1. Ca3V2O8 (C2/m): hybrid DFT (HSE06) calculated energy band gap 5.1 eV [lab value: Ca3V2O8 (R3c): optical gap = 3.55 eV (powder, UV-vis diffuse reflectance onset)]
2. RuAl (P4mm, No. 99): DFT-PBEsol DOS within ~0.2 eV of EF 0.711 states/eV per atom
3. Ca₃Tl₃SeS₂Cl₃ (Cm, No. 8), +2% axial strain in the [100] direction: r²SCAN+rVV10 (remark: without LO-TO splitting) maximum zone-center phonon frequency (no LO-TO splitting) 250 cm⁻¹
4. TaTiGe2Si2 (Amm2): AM05 (remark: doubtful: it includes the strain energy of another functional's geometry) ΔHf -0.4 eV atom⁻¹